## Sc2InAlN4 (space group C2/m), uniaxial strain ∥ [100]: -1.6%
PET-MAD-S 1.6 (machine-learned potential) results
remark: without LO-TO splitting
maximum zone-center phonon frequency (no LO-TO splitting): 693 1/cm

## paramontroseite VO2 (space group Pnma)
LDA results
theoretical bandgap energy: 0.00 eV
observed: VO2 (monoclinic M1, P21/c): band gap 0.6 eV

## YScO3 (space group P21/m), constrained to the LaScO3 lattice
RS-DDH results
theoretical direct gap Eg,dir: 5.802 eV

## Zn3Mg3Se5Te (space group P3m1)
r2SCAN results
effective mass of electrons: 0.16 mₑ

## NaCeOsH6 (space group F-43m), under 8 GPa pressure
r2SCAN results
theoretical bandgap energy: 0.65 eV

## CaCd2Zn2Te5 (space group R3m), uniaxial strain ∥ [0001]: +1.5%
PBEsol results
theoretical bandgap energy: 0.64 eV

## BaMgTiSe4 (space group P4/nbm)
PBEsol results
remark: without LO-TO splitting
maximum zone-center phonon frequency (no LO-TO splitting): 374 1/cm

## rhombohedral LaGaO3 (space group R-3c), +3.6% biaxial strain in the (0001) plane
HSE12s results
theoretical bandgap energy: 5.05 eV
observed: unstrained LaGaO3 (Pnma): band gap 4.4 eV